Calculated properties

formula; symmetry; case; method; remark; result; observed
Ba2SrZr3O9; Pmm2, no. 25; -; hybrid DFT (HSE06); -; calculated E_g^dir 5.105 eV; -
Li2Nb2Se3S; P3m1, no. 156; -; DFT (r2SCAN); -; softest optical mode frequency at q = 0 (negative if unstable) 48.29 cm-1; -
Zr4CrN5; R-3m, no. 166; +3.6% uniaxial strain along [0001]; TASK; -; net magnetization 0.24 μ_B/atom; -
silicon tetrafluoride (SiF4); C2/c, no. 15; -; r2SCAN+D3(BJ); doubtful; V/N 13.6 A^3/atom; SiF4 (I-43m): volume 15.83 Å³/atom (diffraction)
gahnite (zinc aluminate); -; +2.4% biaxial strain in the (111) plane; mTASK; -; calculated band gap 5.60 eV; -
AsS3F; Pc, no. 7; -; PET-MAD-S 1.6+D3(BJ) (machine-learned potential); -; formation enthalpy -0.50 eV/atom; -
ZrTi2MoZn2; Cmmm; -; DFT-PBEsol; -; near-Fermi-level density of states (DOS, window half-width ≈ 0.2 eV) 0.859 states/eV per atom; -
K2ScTlCl6; R3, no. 146; R3 order with 20% unlike pairs; hybrid DFT (HSE06); -; "volumetric mass density 2.787 g/cm^3; mean nearest-neighbour distance 2.696 Å; unit-cell edge length a 7.587 Å; c 38.74 Å"; -
cesium iodate (CsIO3); R3m, no. 160; -; BLYP; -; softest optical mode frequency at q = 0 (negative if unstable) 63.79 cm-1; -
LuGaB2O6; R-3, no. 148; +3% biaxial strain in the (0001) plane; DFT (r2SCAN); -; calculated E_g^dir 5.422 eV; -
CoCu3Pt4; P4/mmm, no. 123; -; MACE-MPA-0 (machine-learned potential); without LO-TO splitting; highest optical phonon frequency at Γ 218 cm-1; -
HgSnS; P3m1; -; DFT (r2SCAN); doubtful; c 5.679 Å; -
BAl2N2As; P3m1, no. 156; -; vdW-DF2; -; "hole effective mass m_h* harmonically averaged over directions 0.345 m_0; median ħω of optical transitions 6.486 eV"; -
LaTeO; Cmce, no. 64; +1% biaxial strain in the (001) plane; SevenNet-l3i5 (machine-learned potential); -; V/N 24.0 A^3/atom; -
Sr3PbHf2O9; P-3m1; -; DFT (LDA); doubtful: it includes the strain energy of another functional's geometry; formation enthalpy -3.10 eV/atom; -
CuScSeTe; R3m, no. 160; -; PET-OMat-S+D3(BJ) (machine-learned potential); -; "elastic stiffness constant C11 84.70 GPa; elastic stiffness constant C12 63.88 GPa; elastic stiffness constant C13 44.19 GPa; elastic stiffness constant C33 57.11 GPa; elastic stiffness constant C44 -2.17 GPa"; -